C33, by material and method

low cristobalite (SiO2). Calculations give 39.3 GPa with PET-OMAD-S (machine-learned potential) and 45.3 GPa with DFT (PBEsol). In the lab it is 42.4 GPa (Brillouin scattering).

α-Sc. Calculations give 100.4 GPa with DFT (PBE), 143 GPa with PBE0, 104 GPa with optB88-vdW, 129 GPa with B3LYP, 106.1 GPa with DFT (PBEsol), 141 GPa with hybrid DFT (HSE06), 98.08 GPa with DFT (r2SCAN) and 113 GPa with DFT (LDA). Measurements give 105.1 GPa (α, close-packed hexagonal, single crystal, 300 K), 106.9 GPa (hcp, single crystal, 298 K), 107 GPa (hcp, 300 K) and 106.2 GPa (single crystal, 300 K).

YLF (LiYF4). Calculations give 171 GPa with DFT (r2SCAN), 151 GPa with revPBE+D3, 150 GPa with DFT (PBE), 165 GPa with hybrid DFT (HSE06), 166 GPa with PBE0, 164 GPa with DFT (PBEsol), 176 GPa with SCAN and 184 GPa with DFT (LDA). Measurements give 156 GPa (ultrasonic).

wurtzite AlN. Calculations give 355.1 GPa with DFT (PBE), 363.8 GPa with PET-MAD-S 1.6+D3(BJ) (machine-learned potential), 380 GPa with hybrid DFT (HSE06), 380 GPa with PBE0, 387 GPa with DFT (r2SCAN), 362 GPa with vdW-DF3-opt2, 360.4 GPa with PBE+D3(BJ) and 355.6 GPa with DFT (PBEsol). Experiment gives 395 GPa (hexagonal, single crystal, 298 K), 389 GPa (wurtzite, 298 K) and 390 GPa (wurtzite, 300 K).

matlockite-type BaIF (P4/nmm). Calculations give 37.1 GPa with r²SCAN+rVV10, 34.89 GPa with DFT (PBEsol) and 29.3 GPa with PET-OMAD-S (machine-learned potential). In the lab it is 31.9 GPa (sound velocities).

α-quartz SiO2 (P3121). Calculations give 108.1 GPa with BKS (force field), 68.17 GPa with non-SCC DFTB (tight binding), 113.9 GPa with PBE+D3(BJ), 94.43 GPa with CHGNet 0.3.0 (machine-learned potential), 88.57 GPa with DFT (PBEsol), 90.84 GPa with PET-OMAD-S (machine-learned potential), 89.29 GPa with DFT (PBE) and 106.2 GPa with DFT (r2SCAN). Measurements give 107.2 GPa (quartz, single crystal, 293 K) and 105.8 GPa (quartz).

Ca2MgSi2O7 (P-421m). Calculations give 152 GPa with DFT (PBEsol), 158 GPa with hybrid DFT (HSE06), 164 GPa with DFT (r2SCAN), 167 GPa with r²SCANh, 160 GPa with optB88-vdW, 143 GPa with DFT (PBE), 169 GPa with DFT (LDA) and 146 GPa with BEEF-vdW. In the lab it is 151 GPa (295 K, piezoelectric resonance).

C40 CrSi2. Calculations give 455 GPa with DFT (r2SCAN), 401.5 GPa with PW91, 439.1 GPa with DFT (PBEsol), 424.8 GPa with MACE-MPA-0 (machine-learned potential), 407.1 GPa with DFT (PBE) and 383.9 GPa with PET-OMAD-S (machine-learned potential). Measurements give 385.2 GPa (single crystal).